Simulation summary

compound, symmetry, case, theory, remark, result, measured
ScInTe₂, #166, -, DFT-PBEsol, -, single-crystal elastic constant C13 25.86 GPa; single-crystal elastic constant C33 65.93 GPa; single-crystal elastic constant C44 35.72 GPa; VRH Poisson's ratio 0.232; longitudinal wave velocity of the polycrystalline aggregate 3.450 km/s; S-wave velocity of the polycrystalline material 2.037 km/s, -
Cs2ZnSi, Cmcm, "-3% biaxial strain in the (001) plane, other dimensions held", HSEsol+SOC, -, "calculated direct gap E_g,dir 0.937 eV; harmonic average of the effective mass of holes over crystal directions 0.543 m_0", -
Ti4SnSiC2, P-6m2, +1% uniaxial strain along [11-20], r2SCAN+D3(BJ)-ATM, -, density of electronic states g(E) within roughly 0.2 eV on either side of the Fermi level 0.390 states/eV per atom; strain energy 1.064 meV per atom; uniaxial normal stress (compression negative) 2.570 GPa, -
C₁₂H₈AgN₅O₃, #5, -, HSE06+D3(BJ), -, atomic volume 11 Å^3/atom, "volume = 11.46 Å³/atom (293 K, diffraction)"
Ni3Co4, I4/mmm, -, MEAM (force field), -, atomic volume 11 Å^3/atom, -
Cr₃Fe₂Pt, #156, -, DFT-r2SCAN, doubtful, crystal density 9.473 g/cc; average nearest-neighbor distance ⟨d_NN⟩ 2.587 Å; lattice parameter along the a axis 2.721 Å; c 12.65 Å; mean bond length between the Cr site and its 12 nearest neighbours 2.661 Å, -
Fe₇Cu, #225, -, DFT-HSE06, -, density of electronic states g(E) within roughly 0.2 eV on either side of the Fermi level 0.541 states/eV per atom; near-E_F spin polarization -55.03 %; maximum spin magnetic moment on a single atom 3.186 μ_B, -
Hf₈Ru₃Zn, #123, -, DFT-PBEsol, -, formation energy from the elements -0.4 eV/atom, -
SrCuSn, P63/mmc, -, MS0, -, formation energy from the elements -0.4 eV/atom, -
YS₂, #12, -, DFT-r2SCAN, -, formation energy from the elements -2.0 eV/atom, -
Pb₃STeSe, #12, +1.2% biaxial strain in the (100) plane, r2SCANh, -, "calculated direct gap E_g,dir 1.110 eV; strain energy 1.703 meV per atom; half-trace of the in-plane stress tensor (compression negative) 0.749 GPa", -
ordered Hf₀.₅Zr₀.₅V₃Ge₂, #38, -, DFT-PBEsol, without LO-TO splitting, maximum zone-center phonon frequency (no LO-TO splitting) 346 1/cm, -